With DFT (r2SCAN), we obtain for NZP (NaO₁₂P₃Zr₂) an electronic permittivity by r2SCAN of 2.84.
Calculations on La₂Ni₂Te (space group P-6m2) with DFT (r2SCAN) yield a net moment of 0.00 μB/atom.
Calculations on CGe₃Hf₃Nb₂ (space group P6₃/mcm) with PBEsol, Reuss's bound at 300 K yield a Reuss bulk modulus at 300 K by PBEsol of 173.5 GPa.
With r²SCAN+rVV10, we obtain for SmSI-type ClHfN (remark: without LO-TO splitting) a top optical phonon of 635 cm-1. Measurements on it find a highest zone-centre phonon of 633 cm⁻¹ (Raman spectroscopy).
Calculations on H₂KPd (space group P4/mmm) with DFT (r2SCAN) yield a density of 4.34 g/cm³, an energy above competing phases of 39 meV/atom, a cohesive energy of 2.68 eV/atom and a states at Fermi level of 0.11 per eV per atom.
With r²SCAN+rVV10, we obtain for Li₂SnTe₂ (space group P-3m1) an energy of formation of -0.77 eV/atom.
With anisotropic Eliashberg theory in PBEsol, we obtain for Sr2Pd2Cd (space group Immm) a superconducting temperature by anisotropic Eliashberg theory of 0.0 K.
Calculations on CaS₂Se₂Sr (space group F222) with HSE06+D3 yield a theoretical least direct gap of 2.82 eV, a density of 4.19 g/cm³ and an energy above competing phases of 75 meV/atom.
Calculations on MgPtCd2 (space group Fm-3m) with DFT (r2SCAN) yield a density of 10.23 g/cm³, an energy above competing phases of 108 meV/atom, a cohesive energy of 2.73 eV/atom and a states at Fermi level of 0.28 per eV per atom.
Calculations on Br₂CsLi (space group I-42d) with DFT (r2SCAN) yield an energy of formation of -1.87 eV/atom.
Calculations on AsSr (space group R-3m) with r²SCAN+rVV10 yield an energy of formation of -1.24 eV/atom.
Calculations on F₄In₂Mg (space group I4/mmm) with DFT (r2SCAN) yield an electronic permittivity of 4.09, a lowest optical vibration of -89 cm⁻¹ and a highest vibration at Γ, with the longitudinal shift of 543 cm⁻¹.